Calculated properties

crystal, space group, case, theory, remark, result, lab value
W₂RhNi, Pmm2, -, GGA-PBEsol, -, lowest zone-centre optic mode frequency (negative when imaginary) 85.62 1/cm; λ_ep 0.340; electron mean free path at 300 K 6.729 nm, -
A15 Ti₃Pt, -, +4.5% shear strain between [001] and [110], EAM (force field), without LO-TO splitting, maximum zone-center phonon frequency (no LO-TO splitting) 419 1/cm, -
CaF2-type PtAl₂, -, +2.4% uniaxial strain along [111], rev-vdW-DF2, -, atomic volume 17.6 A^3/atom, unstrained PtAl2 (Fm-3m): volume = 17.20 Å³/atom (diffraction)
BaSr₂AlO, P4/mmm, on the lattice of BaSr2InO, revTPSS, -, density of electronic states g(E) within roughly 0.2 eV on either side of the Fermi level 0.861 states/eV per atom, -